DFT results

According to PBE, ordered AlSb0.75As0.25 (space group Amm2) has a volume of 29 Å³ per atom.
At the GFN1-xTB (tight binding) level, Co3NiSi8 (space group Pmmm) (uniaxial [100] strain of +4.5%) shows a volume of 14 Å³ per atom.
According to PBE, Rb2SnF6 (space group P-3m1) has a volume of 18 Å³ per atom.
According to PBE+D3(BJ), ordered LiCl0.25I0.75 (space group P3m1) has a volume of 28 Å³ per atom.
According to PBE, TaAl (space group P4/mmm) (+2% uniaxial strain along [001]) has a volume of 17 Å³ per atom.
According to PBE, ordered Cd0.5Zn0.5S0.5Se0.5 (space group P3m1) ((0001)-plane biaxial strain: +2%) has a volume of 25 Å³ per atom.
As measured, ZnV2O6 (C2) has a volume of 11.07 Å³/atom (diffraction). According to CHGNet 0.3.0 (machine-learned potential), ZnV2O6 (space group C2/m) has a volume of 14 Å³ per atom.
According to PBE, ordered Sn0.5Ge0.5O2 (space group P-421m) has a volume of 11 Å³ per atom.
At the PET-OMat-S (machine-learned potential) level, Mn2Fe3 (space group Fmmm) (+2.4% uniaxial strain along [010]) shows a volume of 11 Å³ per atom.
According to GFN1-xTB (tight binding), Ti5Nb2C3N4 (space group R3m) (pressurized to 16 GPa) (remark: doubtful: the cell isn't fully relaxed) has a volume of 8 Å³ per atom.
According to LDA, TaZr3N4 (space group R-3m) has a volume of 11 Å³ per atom.
As measured, WN (P-6m2) has a volume of 10.23 Å³/atom (diffraction). According to r2SCAN, WN (space group P63mc) has a volume of 12 Å³ per atom.
In the lab, unstrained PdCu3 (Pm-3m) shows a volume of 12.56 Å³/atom (diffraction). According to PBEsol, L12 PdCu3 (space group Pm-3m) (-2% biaxial strain in the (001) plane) has a volume of 12 Å³ per atom.
At the PET-MAD-S 1.6 (machine-learned potential) level, ordered HgS0.75Te0.25 (space group P3m1) shows a volume of 28 Å³ per atom.
At the PBEsol level, Ti4AlInN2 (space group P-6m2) shows a volume of 13 Å³ per atom.
According to PBEsol, Sc2Nb2AuCu (space group Cm) ((001)-plane biaxial strain: +0.75%) has a volume of 18 Å³ per atom.
At the PBE level, Sn7C (space group P-43m) shows a volume of 31 Å³ per atom.
At the PBE level, L10 NiCu (space group P4/mmm) shows a volume of 11 Å³ per atom.
According to PBE, GaSb has a volume of 30 Å³ per atom.
At the PBEsol level, Sr2HfRuO6 (space group C2/m) ((100)-plane biaxial strain: -0.5%) shows a volume of 13 Å³ per atom.
At the PBE level, TbCr6Si6 (space group P6/mmm) shows a volume of 13 Å³ per atom.
According to PBE, Ta3MoVC5 (space group R3m) ((11-20)-plane biaxial strain: +0.5%) has a volume of 11 Å³ per atom.
At the PET-OMat-S (machine-learned potential) level, Fe3Co3Ni2 (space group Pmmm) (pressurized to 6 GPa) shows a volume of 10 Å³ per atom.
According to PBE, NaLaHf2O6 (space group I-42m) (+1% biaxial strain in the (110) plane) has a volume of 14 Å³ per atom.